1. Re2AgGa (P4/mmm): PBE+SOC DOS near EF (about ±0.2 eV) 0.896 states/eV per atom, mean Fermi speed 3.923 10⁵ m/s
2. HgPbSSe (P3m1), at a pressure of 2 GPa: PBEsol calculated electronic band gap 0.28 eV
3. Zn2SeTe (P3m1): PBE unit cell dimension a 4.208 angstrom, unit-cell parameter c 6.911 angstrom, crystallographic density Dx 5.285 g/cm^3, mean nearest-neighbour (NN) spacing 2.533 angstrom
4. α-Si3N4, +2% (0001) biaxial strain, out-of-plane dimension fixed: HSE06@PBE calculated electronic band gap 5.76 eV; vs experiment: unstrained Si3N4 (P31c): optical gap 5.6 eV (powder, diffuse reflectance edge)